- monoclinic BiBaO3 (C2/m, monoclinic): HSE calculated minimum direct energy gap 2.02 eV, theoretical density 7.97 g/cm^3; vs experimental value: BiBaO3 (orthorhombic): density 7.88 g/cm³
- Ga2NaKH8 (R-3m, rhombohedral): HSE calculated minimum direct energy gap 6.02 eV
- Bi2PbS4 (R-3m, rhombohedral): HSE calculated minimum direct energy gap 1.57 eV
- HgSrGeSe4 (Ama2, orthorhombic): HSE calculated minimum direct energy gap 1.98 eV; vs experimental value: optical gap 2.42 eV (at an unstated temperature)
- Ra2SrF6 (P-62m): HSE calculated minimum direct energy gap 8.05 eV, theoretical density 6.79 g/cm^3, decomposition energy ΔE_d (compound minus competing phases) 62 meV/atom
- SnHfO4 (P21212, orthorhombic): r²SCAN calculated minimum direct energy gap 3.82 eV
- InCu3Cl6 (P31m, trigonal): HSE calculated minimum direct energy gap 2.01 eV
- Cs2CeF6 (P-3m1): HSE calculated minimum direct energy gap 5.48 eV
- LiPO3 (Ama2): HSE calculated minimum direct energy gap 7.67 eV
- LiIBr2 (P42/m): HSE calculated minimum direct energy gap 2.80 eV
- K2TiO3 (Cmc21): r²SCAN calculated minimum direct energy gap 4.47 eV
- KMnSb (P4/nmm): HSE calculated minimum direct energy gap 1.74 eV